Calculated properties

We ran GGA-PBEsol on c-BAs (at 6 GPa) and found that its electron effective mass m* is 0.29 mₑ.
We ran MACE-MPA-0 (machine-learned potential) on Li3Ga2 intermetallic (space group R-3m) and found that its average volume per atom is 15.1 Å³ per atom. In the lab, it shows a volume of 15.30 Å³/atom (diffraction).